Compound & Symmetry & System & Method & Remark & Result & experiment \\
\hline
In$_{2}$CuTi$_{2}$Zr & I4/mmm & - & PET-OMat-S (machine-learned potential) & - & modulus of rigidity (Hill average) 38.34 GPa; E$_{VRH}$ 101.6 GPa; C11 138.3 GPa; C12 71.90 GPa; C13 79.25 GPa; C33 131.9 GPa & - \\
ordered Sc$_{0.75}$Al$_{0.25}$N & R$\bar{3}$m & +2% (0001) biaxial strain & PBEsol & - & a-axis lattice constant 3.159 Å; c-axis lattice parameter 29.91 Å; density 4.200 g/cm3; avg. NN distance r$_{NN}$ 2.198 Å; distance from scandium to the closest atom in its first coordination shell 2.229 Å; maximum first-shell Sc–neighbour separation r$_{max}$ 2.235 Å & - \\
ZrBi$_{2}$CaO$_{6}$ & R$\bar{3}$ & - & DD-RSH-CAM & - & computed electronic band gap 4.6 eV & - \\
Sn$_{2}$Cu & Fm$\bar{3}$m & - & r2SCAN & - & cell volume per atom 22 Å^3/atom & - \\
stannite-type CZTS & - & uniaxially strained by +0.75% along [100] & r2SCAN+D3(BJ)-ATM & - & E$_{strain}$ 0.180 meV/atom; uniaxial stress (+ tensile, − compressive) 0.394 GPa & - \\
CuRuTi$_{2}$ & Fm$\bar{3}$m & - & BEEF-vdW & - & E$_{form}$ -0.4 eV atom⁻¹ & - \\
HfMoSn & I4/mmm & - & PBEsol & - & frequency of the lowest Γ-point optical mode (negative values denote imaginary frequencies) 72.76 cm^-1 & - \\
Cd$_{4}$BeS$_{5}$ & I$\bar{4}$ & P = 0.5 GPa & r2SCAN & - & volume change -0.725 % & - \\
copper nitride (Cu$_{3}$N) & Pm$\bar{3}$m & uniaxially strained by +1.5% along [111] & r2SCAN & without LO-TO splitting & highest-frequency Γ mode without LO–TO splitting 671 cm^-1 & Cu3N (cubic anti-ReO3, Pm-3m): highest zone-centre phonon 629.1 cm⁻¹ (film, FTIR reflectivity and transmissivity) \\
ZrCa$_{6}$Se$_{2}$S$_{6}$ & Fm$\bar{3}$m & - & PET-OMat-S (machine-learned potential) & without LO-TO splitting & highest-frequency Γ mode without LO–TO splitting 293 cm^-1 & - \\
NbHf$_{3}$C$_{4}$ & Pmmm & - & PBEsol & - & Θ$_{D}$ (elastic) 598.2 K & - \\
RuW$_{2}$Ti$_{3}$ & P4/mmm & - & PBEsol & without LO-TO splitting & highest-frequency Γ mode without LO–TO splitting 319 cm^-1 & - \\